Compound; Space group; Functional; Calculated band gap [eV]; expt.
SnHgAg2Se2S2; C2; r2SCAN; 0.13; -
AgTi2C; P6_3/mmc; r2SCAN; 0.00; -
CrFeCa2O5; Pnma; r²SCAN+U; 1.73; -
Ca3PdZn2; Pnma; r2SCAN; 0.00; -
Sr3MnTi2O9; P-3m1; r²SCAN+U; 2.23; -
Nb2Sr3O8; R-3m; HSE06; 5.84; -
Nb2O3; C2/c; TASK; 0.00; -
Zn4TeSe3; Pmn21; DD-r²SCANH with spin-orbit coupling; 2.58; -
Bi2SeS2; Pnma; HSE06; 1.89; -
double perovskite NbScBa2O6; Fm-3m; HSE06; 4.23; -
InKSe2; I-42d; HSE06; 2.21; InKSe2 (C2/c): band gap = 2.71 eV (film, UV/visible spectroscopy)
Zn4MgSe5; I-4; TASK; 3.19; -